Calculated properties

rhombohedral Ba₃Ca₃Bi₂SbH₃ in R32, under 2 GPa / DFT (PBEsol) / volume: 26.5 Å³/atom
orthorhombic ordered Sn₀.₂₅Si₀.₇₅ in Pmmn, under biaxial strain of -0.75% in the (010) plane / GFN1-xTB (tight binding) / volume: 23.9 Å³/atom
orthorhombic VPtSi in Pnma / DFT (PBEsol) (remark: not the ground state) / volume: 13.8 Å³/atom
Ir4Pt in I4/m / PET-OMat-S (machine-learned potential) / volume: 14.7 Å³/atom
Ru2IrNi2Al5 in P4mm, -3% uniaxial strain along [100] / DFT (PBEsol) / volume: 12.5 Å³/atom
hexagonal vanadium monophosphide in P6̄m2 / r2SCAN meta-GGA / volume: 13.2 Å³/atom [experiment: VP (P63/mmc): volume 13.62 Å³/atom (diffraction)]
rhombohedral cesium bisulfide in R3m / r2SCAN+SOC / volume: 31.1 Å³/atom
Cu3Au-type PtCu₃ / r2SCAN+rVV10 / volume: 12.4 Å³/atom
tetragonal IrRh₂Al₃ in P4/mmm / DFT-LDA / volume: 13.0 Å³/atom
trigonal MgCd₃Hg₂S₆ in P3m1, uniaxially strained by +1.6% along [112̄0] / DFT (PBEsol) / volume: 24.7 Å³/atom
Ba2SrIn3Sn3H3 in R3 / DFT (PBEsol) / volume: 24.9 Å³/atom
orthorhombic HfSn₃O₈ in Pmmm / r2SCAN meta-GGA / volume: 12.2 Å³/atom
tetragonal B₂PAs in P4̄m2, under 12 GPa / SOGGA11 / volume: 11.7 Å³/atom
tetragonal HfTe in I4₁md / PET-OMat-S (machine-learned potential) / volume: 23.6 Å³/atom
antiferroelectric sodium cyanide / MACE-MPA-0 (machine-learned potential) / volume: 16.2 Å³/atom
triclinic CuC₂NH₂Br in P1̄, under biaxial strain of +1.2% in the (010) plane / HSE06+D3(BJ) / volume: 13.4 Å³/atom [experiment: unstrained CuC2NH2Br (P-1): volume 13.89 Å³/atom (120 K, diffraction)]
trigonal Ge₅Si in P3m1, uniaxially strained by +0.8% along [0001] / Tersoff (force field) / volume: 22.3 Å³/atom
tetragonal W₄Cu in I4/m / r2SCAN meta-GGA / volume: 15.2 Å³/atom
cubic IrNiCuAl in F4̄3m / HISS / volume: 12.2 Å³/atom
tetragonal LaRuIrB₂ in I4̄m2 / PET-OMat-S (machine-learned potential) / volume: 15.9 Å³/atom
W2MoPt in P4/mmm / HSE06 hybrid DFT / volume: 15.4 Å³/atom
tetragonal Sr₂Ir₂InSi in P4mm / PET-MAD-S 1.6 (machine-learned potential) / volume: 24.6 Å³/atom
Ti2Pt2Ni2InAl in P-4m2, +1% uniaxial strain along [001] / DFT (PBEsol) / volume: 14.5 Å³/atom
gamma'-molybdenum monocarbide in P6₃/mmc, under 8 GPa / r2SCAN+SOC / volume: 10.2 Å³/atom
cubic VNb in Fd3̄m / DFT-LDA / volume: 15.1 Å³/atom
monoclinic HfSnO₄ in P2₁/c / DFT (PBEsol) / volume: 12.4 Å³/atom
rhombohedral ordered Sn₀.₆Si₀.₄ in R3m / HSE06 hybrid DFT / volume: 28.6 Å³/atom
cubic Zn₆In₂N in Fm3̄m / r2SCAN meta-GGA / volume: 15.7 Å³/atom
Fe5Pt in Cmmm / EAM (force field) / volume: 11.5 Å³/atom
MgZrIrTl in F-43m / CAM-B3LYP / volume: 18.1 Å³/atom
Mg2ZrSO3 in Cm / MACE-MPA-0 (machine-learned potential) / volume: 15.3 Å³/atom
rhombohedral ordered Mg₀.₂₅Cd₀.₇₅Te in R3m / r2SCAN meta-GGA / volume: 34.9 Å³/atom